First-principles data

double perovskite La₂MgGeO₆ by r2SCAN → density 6.66 g/cm³, signed distance to the hull of all other phases (positive above) -26 meV/atom, cohesive energy 6.15 eV atom⁻¹
TlGaSe2 (Cc) by r2SCAN → electronic dielectric permittivity εel (r2SCAN meta-GGA) 7.46; vs experiment: TlGaSe2 (C2/c): electronic permittivity 7.84 (in the basal plane, 300 K, Wemple-DiDomenico fit to the visible and near-infrared index)
Ti₄FeCoRh₄Sn₄ (P-42m, tetragonal) by r2SCAN → enthalpy of formation -0.6 eV atom⁻¹
Ir₂WO₆ (P4₂/mnm, tetragonal) by B3LYP → calculated minimum direct band gap 1.08 eV, density 10.91 g/cm³, signed distance to the hull of all other phases (positive above) 70 meV/atom
Ag2HgSnTe4 (I-42m) by r²SCAN+rVV10 → density 6.51 g/cm³, signed distance to the hull of all other phases (positive above) 20 meV/atom, cohesive energy 2.71 eV atom⁻¹, Fermi-level density of states 0.01 per eV per atom
Hf₇B₂ (P-6m2, hexagonal), spin polarisation off by r2SCAN → cell volume per atom 18 A^3/atom
Ti₇B₁₀C₂ (R-3m, rhombohedral) by r2SCAN → density 4.61 g/cm³, signed distance to the hull of all other phases (positive above) 7 meV/atom, cohesive energy 6.87 eV atom⁻¹, Fermi-level density of states 0.14 per eV per atom
PdSiTeO6 (P312) by r2SCAN → enthalpy of formation -1.5 eV atom⁻¹
BiCoMn₂O₆ (Pca2₁, orthorhombic) by r²SCAN+U+rVV10 → density 7.20 g/cm³, signed distance to the hull of all other phases (positive above) 38 meV/atom
CsGaTe₂ (C2/c, monoclinic) by r2SCAN → G-modulus 5 GPa, elastic modulus (E) 14 GPa
La₃ZrN₄ (C2/c, monoclinic) by r2SCAN → cell volume per atom 17 A^3/atom
RbBF4 (Pnma) by DD-RSH-CAM with spin-orbit coupling → calculated lowest direct band-to-band transition energy minus band gap in DD-RSH-CAM 0.03 eV
MgScAlSiN₄ (Pc, monoclinic) by r2SCAN → magnetic moment 0.0 μB per atom
CoBTe3 (C2/m) by r²SCAN+rVV10 → density 7.21 g/cm³, signed distance to the hull of all other phases (positive above) 227 meV/atom, cohesive energy 3.65 eV atom⁻¹, Fermi-level density of states 0.32 per eV per atom
FeAlSb (P3m1, trigonal) by r²SCAN+rVV10 → enthalpy of formation 0.0 eV atom⁻¹
Ca₃TiO₅ (P2₁/c, monoclinic), spin polarisation off by r2SCAN → cell volume per atom 13 A^3/atom